DFT results

DFT-HSE06 predicts that Rb5H4Cl (Immm) (remark: doubtful) has a reciprocal of the direction-averaged inverse hole effective mass of 1.645 m_0.

DFT-r2SCAN gives Al3As2P (No. 119) a lowest optical-branch frequency at the BZ center (negative for an imaginary mode) of 103.0 cm⁻¹, a directionally averaged lattice thermal conductivity κL at 300 K of 57.82 W/(m·K), a basal-plane (⊥ c) lattice thermal conductivity at T = 300 K of 64.47 W/(m·K) and a mean phonon thermal conductivity κph at 300 K, excluding phonon-isotope scattering of 57.82 W/(m·K).

PET-OMat-S+D3(BJ) (machine-learned potential) gives GaHTe (No. 1) a largest normal-mode wavenumber at the simulation cell's Brillouin-zone center of 4124 cm⁻¹.

DFT (LDA) predicts that Ba3MoS6 (C2/m) (remark: doubtful: it includes the strain energy of another functional's geometry) has a ΔEf of -1.42 eV atom⁻¹.

DFT-HSE06 gives La3OSn (No. 221) a near-Fermi-level density of states (DOS, window half-width ≈ 0.2 eV) of 0.753 states/eV per atom.

DFT-r2SCAN predicts that Ga2O3 (No. 148) (remark: without LO-TO splitting) has a highest phonon wavenumber at q = 0 (without LO–TO splitting) of 691 cm⁻¹. Measurements on Ga2O3 (beta, monoclinic, C2/m) find a highest zone-centre phonon of 767.3 cm⁻¹ (293 K, polarized micro-Raman).

DFT-PBEsol predicts that AlAs4BGa2 (No. 160) has a volume per atom of 20.4 Å^3/atom.

DFT-HSE06 predicts that MnO3Si (No. 148) (biaxially strained by +1.6% in the (0001) plane, cell otherwise fixed) has a lowest optical-branch frequency at the BZ center (negative for an imaginary mode) of 163.1 cm⁻¹.